Simulation summary

Formula, Space group, Method, Average volume per atom [A^3/atom], experiment
LiAuAs₂I₈, "P2, #3", DFT (r2SCAN), 37.7, -
Li3BiBr3Cl3, P31m, DFT (r2SCAN), 27.2, -
Mn-Au-Zn compound Mn₃AuZn, "I4mm, #107", DFT (r2SCAN), 15.1, -
Hg3Ta2(SO4)F10, Fdd2, r2SCAN+rVV10, 15.6, -
lanthanum niobate, "I4₁/a, #88", DFT (r2SCAN), 14.2, LaNbO4 (C2/c): volume = 13.85 Å³/atom (diffraction)
tellurium dioxide, "Pna2₁, #33", r2SCAN+rVV10, 14.8, TeO2 (P41212): volume = 14.70 Å³/atom (diffraction)
sodium protactinium oxide (NaPaO₃), "R3c, #161", r2SCAN+rVV10, 14.6, -
BiF5, I4/m, hybrid DFT (HSE06), 18.3, volume = 15.26 Å³/atom (diffraction)
Li-Ca-Al compound LiCa₂Al, "P4/mmm, #123", DFT-PBEsol, 27.3, -
cesium potassium thallium fluoride (Cs₂KTlF₆), "Fm3̄m, #225", DFT (r2SCAN), 20.7, -
copper antimony disulfide, "Pnma, #62", DFT (r2SCAN), 22.3, volume = 20.69 Å³/atom (diffraction)
barium rhodium phosphide (BaRh₂P₂), "I4/mmm, #139", DFT (r2SCAN), 19.8, -
calcium actinium copper oxide (Ca₂AcCu₃O₆), "C2/m, #12", r2SCAN+rVV10, 12.6, -
ordered Sn₀.₂₅Ge₀.₂₅Si₀.₅, "I4̄2d, #122", DFT (r2SCAN), 24.1, -
thallium tin antimonide (TlSn₂Sb), "P4/mmm, #123", r2SCAN+rVV10, 28.6, -
calcium thallium germanide (Ca₅TlGe₂), "I4/mcm, #140", DFT (r2SCAN), 29.1, -
Li-Ag-In compound Li₃Ag₃In₂, "R3m, #160", DFT (r2SCAN), 17.6, -
rubidium potassium oxide (RbKO), "P6̄2m, #189", r2SCAN+rVV10, 20.6, -
Au-In compound AuIn₄, "P4/mcc, #124", r2SCAN+rVV10, 24.4, -
AlWSbO6, P3, DFT (r2SCAN), 13.2, -
Mg₄GeS₅, "I4, #79", DFT (r2SCAN), 18.2, -
ordered Ba₀.₅Ca₀.₅AlSi, "P6̄m2, #187", DFT (r2SCAN), 24.7, -
Li2HgSnTe4, I-4, hybrid DFT (HSE06), 33.5, -
L12 La₃In, -, r2SCAN+rVV10, 32.0, volume = 32.88 Å³/atom (diffraction)
titanium indium hydride (Ti₉In₃H₂), "R3̄m, #166", DFT (r2SCAN), 15.5, -
indium sulfide, "R3̄c, #167", r2SCAN+rVV10, 22.1, volume = 21.83 Å³/atom (diffraction)
Mn₂FeSbO₆, "R3, #146", r2SCAN+U, 11.4, -
Ti₃C₂As, "P6₃/mmc, #194", DFT (r2SCAN), 12.2, -
tin(II) bromide iodide, "Pnma, #62", r2SCAN+rVV10, 34.2, -
Sr-Mg-Pt compound SrMg₈Pt, "P4/m, #83", DFT (r2SCAN), 23.4, -
copper titanium sulfide (Cu₄TiS₄), "P4̄3m, #215", DFT (r2SCAN), 17.2, -
LaThBeSi3, Fmmm, r2SCAN+rVV10, 20.0, -